Formula, Symmetry, System, measured, Method, Remark, Result
zirconium hafnium oxide ZrHfO4, "P2/c, no. 13", -, -, DFT-PBE, -, density ρ 6.391 g/cc; mean nearest-neighbour distance 2.076 Å; a-axis lattice constant 5.693 Å; b lattice parameter 5.693 Å; c-axis length 6.060 Å; lattice angle β of the conventional cell 118.0 deg
MnBi2Te4, -, sheet, -, DFT (LDA), -, net magnetization 0.71 μB per atom
TaPO, "C2/m, no. 12", -, -, SevenNet-l3i5 (machine-learned potential), without LO-TO splitting, highest Γ-point phonon frequency 685 cm-1
Sn2Ge2SeTe3, "Cm, no. 8", -1.6% uniaxial strain along [001], -, DFT-PBE, -, a-axis lattice constant 7.756 Å; b lattice parameter 4.335 Å; c-axis length 14.28 Å; density ρ 5.963 g/cc; mean nearest-neighbour distance 2.845 Å; minimum first-shell coordination distance d_min of Te 2.873 Å
Cu2Ta2P3Cl3, "Amm2, no. 38", -, -, MACE-MPA-0 (machine-learned potential), without LO-TO splitting, highest Γ-point phonon frequency 332 cm-1
titanium iridium cobalt silicide TiIrCo2Si4, "Pm, no. 6", -, -, PW91, -, DOS near EF (about ±0.2 eV) 0.730 states/eV per atom
rock-salt LuSe, Fm-3m, -, volume 21.67 Å³/atom (diffraction), r²SCAN+D4, -, V/N 21.7 Å3/atom
Ga3O4, Fd-3m, +1.6% uniaxial strain along [001], -, MACE-MPA-0 (machine-learned potential), -, V/N 11.4 Å3/atom
cubic NaTaO3, -, +3% uniaxial strain along [001], -, SevenNet-0+D3(BJ) (machine-learned potential), -, lowest zone-center optical phonon frequency (negative if imaginary) -190.3 cm-1
FePS3, C2/m, -1.2% biaxial strain in the (001) plane, -, DFT (LDA), not the ground state, net magnetization 0.00 μB per atom
hafnium zirconium oxide HfZr3O8, "P-42m, no. 111", -1% biaxial strain in the (001) plane, -, PET-OMat-S (machine-learned potential), -, E(ε) − E(0) 3.943 meV atom⁻¹; average in-plane stress (tensile positive) -5.571 GPa
niobium zirconium oxide NbZr2O6, "Immm, no. 71", -, -, DFT-PBE, -, first-shell O bond distance (max.) 2.602 Å
Co-Ti-Al compound CoTiAl, "I4mm, no. 107", -, -, DFT-PBEsol, -, directionally averaged resistivity–mean free path product 12.33 10⁻¹⁶ Ω m²; (ρλ)_ab 12.03 10⁻¹⁶ Ω m²; product of resistivity and electron mean free path along the c direction 12.98 10⁻¹⁶ Ω m²; νH 0.291; polycrystalline longitudinal elastic wave velocity vl 6.755 km s⁻¹; transverse elastic wave velocity in the polycrystal 3.670 km s⁻¹
Al2PSb, "P4/mmm, no. 123", at 3 GPa, -, WC, -, DOS near EF (about ±0.2 eV) 0.491 states/eV per atom
platinum palladium silicide PtPdSi2, "Pmn21, no. 31", "-4.5% uniaxial strain along [100], other dimensions held", -, DFT-PBE, -, DOS near EF (about ±0.2 eV) 0.278 states/eV per atom; E(ε) − E(0) 20.78 meV atom⁻¹; uniaxial stress (tension positive) -9.990 GPa
NaH2AlCO5, "Imma, no. 74", -1% uniaxial strain along [001], -, DFT-PBEsol, doubtful, effective mass of electrons 1.65 m0